DFT results

monoclinic TaTe<sub>2</sub> (C2/m) by r²SCAN+D3(BJ) => cell parameter a 14.81 Å, unit-cell parameter b 3.660 Å, unit-cell edge length c 9.453 Å [measured: a = 14.76, b = 3.63, c = 9.32 Å (X-ray diffraction at room temperature, on the paper's own axes)]
Hf<sub>5</sub>C<sub>3</sub>Sn<sub>2</sub> (C2/m) by r2SCAN => cell parameter a 5.767 Å, unit-cell parameter b 3.330 Å, unit-cell edge length c 17.14 Å
ScNiSn (P-62m) by r2SCAN => cell parameter a 7.141 Å, unit-cell edge length c 3.580 Å [measured: a = 7.202, c = 3.533 Å]
YCuBC (P4/nmm), manganese atom occupying a copper lattice site, 1 in 8 by r2SCAN => cell parameter a 3.579 Å, unit-cell edge length c 7.872 Å, ⟨d⟩ from the doped site to its 4 NNs 2.027 Å, change in average atomic volume 0.072 %
BaZnGa (Pnma) by r2SCAN => cell parameter a 8.190 Å, unit-cell parameter b 4.964 Å, unit-cell edge length c 7.565 Å
HfTi<sub>4</sub>NbN<sub>6</sub> (P4/mmm), manganese atom occupying a titanium lattice site (site 2 of 2), 1 in 16 by PBEsol => cell parameter a 3.045 Å, unit-cell edge length c 12.88 Å, ⟨d⟩ from the doped site to its 6 NNs 2.193 Å, change in average atomic volume 0.166 %
BaYCuNiO<sub>5</sub> (P4mm) by r2SCAN => cell parameter a 3.835 Å, unit-cell edge length c 7.433 Å
Na<sub>2</sub>TiNi<sub>2</sub>S<sub>4</sub> (P-1) by PBEsol => cell parameter a 3.484 Å, unit-cell parameter b 6.713 Å, unit-cell edge length c 6.897 Å
A15 Mo<sub>3</sub>Pt (Pm-3n), aluminum atom occupying a platinum lattice site, 1 in 8 by r2SCAN => cell parameter a 4.985 Å, ⟨d⟩ from the doped site to its 12 NNs 2.760 Å, change in average atomic volume -0.270 %
Ga<sub>2</sub>AlPAs<sub>2</sub> (P3m1) by r2SCAN => cell parameter a 3.960 Å, unit-cell edge length c 19.40 Å
Zr3CN2 (P-6m2), F substituting for N (site 1 of 2), 1 in 12 by r2SCAN => cell parameter a 3.232 Å, unit-cell edge length c 16.61 Å, ⟨d⟩ from the doped site to its 6 NNs 2.434 Å, change in average atomic volume 0.875 %
InSnSb<sub>2</sub> (R-3m), magnesium atom occupying an indium lattice site, 1 in 7 by r2SCAN => cell parameter a 4.302 Å, unit-cell edge length c 21.26 Å, ⟨d⟩ from the doped site to its 6 NNs 3.017 Å, change in average atomic volume -0.522 %
LiNbO3-type ZnGeO3 (R3c), Rh substituting for Zn, 1 in 8 by r2SCAN => cell parameter a 5.044 Å, unit-cell edge length c 13.26 Å, ⟨d⟩ from the doped site to its 3 NNs 2.022 Å, change in average atomic volume 2.687 %
AuAg2Sn (I-4m2), Pt substituting for Ag (site 1 of 2), 1 in 16 by r2SCAN => cell parameter a 4.376 Å, unit-cell edge length c 7.878 Å, ⟨d⟩ from the doped site to its 12 NNs 2.970 Å, change in average atomic volume -0.295 %
BaZn<sub>2</sub>Si<sub>2</sub> (I4/mmm) by r2SCAN => cell parameter a 4.495 Å, unit-cell edge length c 10.11 Å [measured: a = 4.5, c = 10.2 Å]
Sr<sub>4</sub>GaBi (C2/c), indium atom occupying a bismuth lattice site, 1 in 4 by r2SCAN => cell parameter a 10.42 Å, unit-cell parameter b 15.08 Å, unit-cell edge length c 7.201 Å, ⟨d⟩ from the doped site to its 8 NNs 3.524 Å, change in average atomic volume 0.288 %